formula, space group, system, method, remark, result, experimental value
Ag2CdGeS4, Pc, -, HSE06, -, calculated band gap 2.04 eV, Ag2CdGeS4 (Pna21): band gap = 2.32 eV (UV/vis/NIR diffuse reflectance)
Zn3Se2S, Cc, -, r²SCAN, -, shear modulus G 32 GPa; elastic modulus (E) 83 GPa, -
Li5Fe3Ti2O10 (lithium iron titanium oxide), P-1, "ion: O, by: vacancy, directions: 1", "r²SCAN+U (on a learned potential's structures, which DFT didn't relax again where its forces were small, with any size correction from that potential's own relaxations)", here with no correction for the supercell's size, V_O hopping barrier E_mig for the easiest percolating pathway 1.79 eV, -
Ga8AlGe3Br32, C2/m, -, rev-vdW-DF2, -, density ρ 3.91 g/cm^3; energy above the lowest-energy combination of other phases 43 meV atom⁻¹; DOS at EF 0.12 per eV per atom, -
CsDyCdSe3 (cesium dysprosium cadmium selenide), Cmcm, -, r²SCAN+rVV10, -, ΔHf -1.61 eV/atom, -
TiGa4C4 (titanium gallium carbide), P-3m1, -, PBEsol, -, ΔHf 0.24 eV/atom, -
SnGe4O9, C2, -, r²SCAN+rVV10, -, net spin moment 0.00 Bohr magnetons per atom, -
Al7W8MoO32 (aluminum tungsten molybdenum oxide), Cm, -, r²SCAN+U, -, net spin moment 0.00 Bohr magnetons per atom, -